When cupric selenide (CuSe) in F-43m is calculated with isotropic Eliashberg theory in PBEsol, the superconducting transition temperature from isotropic Eliashberg theory is 1.5 K.
When lead chloride fluoride (PbClF) in F-43m is calculated with PBEsol, the computed band gap is 3.71 eV. Measurements on PbClF (P4/nmm) find an optical gap of 4.59 eV (single crystal, transmission edge).
We ran r2SCAN on Sr2BiAlO6 in Fm-3m and found that its volume is 12.5 Å3/atom.
We ran r²SCAN+rVV10 on Cs2Au3Hg in Pmma and found that its magnetic moment per atom is 0.00 μB/atom.
We ran r2SCAN on potassium chloropalladite (K2PdCl4) in P4/mmm and found that its ρ is 2.65 g cm⁻³, its energy relative to competing phases is -56 meV/atom and its cohesive energy is 3.19 eV atom⁻¹. As measured, it has a density of 2.67 g/cm³ (298 K).
We ran r²SCAN+rVV10 on Rb2ScGaF6 in Fm-3m and found that its volume is 17.6 Å3/atom.
When Y2CdS4 thiospinel is calculated with G0W0@r²SCAN, the smallest direct energy gap from single-shot GW with r²SCAN orbitals and eigenvalues is 2.70 eV and the minimum direct gap minus fundamental gap from G0W0 on top of r2SCAN is 0.00 eV.
We ran r²SCAN+rVV10 on PbZrCl2 in P-6m2 and found that its volume is 26.3 Å3/atom.